rhombohedral Sc2CuZn3 (R-3m, no. 166) by PBEsol -> density of electronic states g(E) within roughly 0.2 eV on either side of the Fermi level 0.795 states/eV per atom, G_VRH 54.21 GPa, Young's modulus (Voigt–Reuss–Hill average) 137.6 GPa, C11 173.3 GPa, C12 64.74 GPa, C13 58.55 GPa
tetragonal InAl2P3 (I-4m2, no. 119), +2% [001] uniaxial strain by GFN1-xTB (tight binding) -> E_strain 1.562 meV atom⁻¹, uniaxial tensile stress (negative in compression) 1.108 GPa
hexagonal MgScAu2Si2 (P-6m2, no. 187) by LDA -> cell volume per atom 17 Å^3/atom
hexagonal BaAlInO4 (P63, no. 173) by HSE06 -> theoretical E_gap 4.1 eV
VTaNbC3 (P4mm) by r2SCAN -> lattice constant a 3.106 Å, unit-cell parameter c 13.12 Å, density ρ 9.466 g/cc, ⟨dNN⟩ 2.115 Å
Ca4AsSbO (I4mm) by vdW-DF -> cell volume per atom 25 Å^3/atom
Cs3In2I5 (C2/m) by BLYP -> mh* (harmonic average over directions) 2.286 m₀
orthorhombic Sr2SnBi2 (Cmc21, no. 36) by r2SCAN (remark: without LO-TO splitting) -> highest optical phonon frequency at Γ 141 cm⁻¹
Fe3MoAl2 (P3m1) by MACE-MPA-0 (machine-learned potential) -> enthalpy of formation -0.1 eV atom⁻¹
rhombohedral Ge2Bi2STe4 (R3m, no. 160) by r2SCAN+rVV10 -> enthalpy of formation -0.1 eV atom⁻¹
Be2CuInS4 (I-42m), on the lattice of Be2CuGaS4 by r2SCAN -> theoretical E_gap 2.4 eV
monoclinic Cu2In (C2/c, no. 15), under biaxial strain of +2.4% in the (010) plane, other dimensions fixed by PBEsol -> lowest q = 0 optical phonon frequency ν_opt (minus sign if imaginary) 35.54 cm⁻¹
cubic ZrPtCuAl (F-43m, no. 216) by HSE06 -> B0 164 GPa
orthorhombic MgAl2O4 (Imma, no. 74) by r2SCAN -> density ρ 3.639 g/cc, ⟨dNN⟩ 1.841 Å, lattice constant a 5.650 Å, b 5.715 Å, unit-cell parameter c 8.040 Å, mean first-shell distance at the Al site 1.880 Å; vs experiment: MgAl2O4 (Fd-3m): density = 3.58 g/cm³ (293 K)
tetragonal MgHfZn (P4/nmm, no. 129) by HSE06 (remark: without LO-TO splitting) -> highest optical phonon frequency at Γ 255 cm⁻¹
MgZn3Se3Te (Amm2), -1.5% biaxial strain in the (001) plane by r2SCAN -> lattice constant a 4.074 Å, b 8.159 Å, unit-cell parameter c 11.91 Å, density ρ 4.904 g/cc, ⟨dNN⟩ 2.479 Å, minimum distance from Mg to its nearest neighbors 2.559 Å
tetragonal Al3PAs2 (I-4m2, no. 119) by SG4 (remark: without LO-TO splitting) -> highest optical phonon frequency at Γ 424 cm⁻¹
triclinic ordered Ta0.5Nb0.5W5 (P-1, no. 2) by r2SCAN -> mean Nb–neighbor distance (8 nearest neighbors) 2.777 Å
orthorhombic ordered Sn0.5Ge0.5O2 (Pmmm, no. 47), +4.5% [100] uniaxial strain by rigid-ion Morse (force field) -> E_strain 23.22 meV atom⁻¹, uniaxial tensile stress (negative in compression) 15.02 GPa
monoclinic CaGe2O5 by SevenNet-0 (machine-learned potential) -> enthalpy of formation -2.1 eV atom⁻¹
hexagonal Mn2Ge (P63/mmc, no. 194), strained +3% in shear between [0001] and [11-20] by HISS -> theoretical E_gap 0.0 eV
trigonal Ge5Si (P3m1, no. 156), -0.8% [0001] uniaxial strain by r2SCAN -> theoretical lowest direct bandgap 0.628 eV
rhombohedral Au3NbS3Te (R3m, no. 160) by WC -> electron effective mass m* 0.25 m₀
monoclinic CaTl2I4 (C2/m, no. 12) by SevenNet-l3i5 (machine-learned potential) -> enthalpy of formation -1.2 eV atom⁻¹
tetragonal ordered CdSe0.5Te0.5 (P-4m2, no. 115), -2.25% [001] uniaxial strain, lateral dimensions fixed by PBEsol -> E_strain 2.939 meV atom⁻¹, uniaxial tensile stress (negative in compression) -1.317 GPa
tetragonal ScGa2Al3 (P-4m2, no. 115) by r2SCAN -> lowest q = 0 optical phonon frequency ν_opt (minus sign if imaginary) 88.20 cm⁻¹
BeIn2SiN4 (I-42m) by LMBJ -> electron effective mass m* 0.27 m₀
tetragonal BeCu2Cl4 (I-42m, no. 121) by PBEsol -> lowest q = 0 optical phonon frequency ν_opt (minus sign if imaginary) 62.56 cm⁻¹
Si (Ia-3) by SG4 -> cell volume per atom 18 Å^3/atom; vs experiment: volume = 18.26 Å³/atom (diffraction)
AgBiF4 (P4/mmm) by RPA@r2SCAN -> enthalpy of formation -2.0 eV atom⁻¹
LaIr2P2 (I4/mmm), at 6 GPa by r2SCAN -> cell volume per atom 17 Å^3/atom
rhombohedral LiThNSe (R-3m, no. 166), strained +2.25% in shear between [11-20] and [1-100] by r2SCAN -> theoretical E_gap 2.1 eV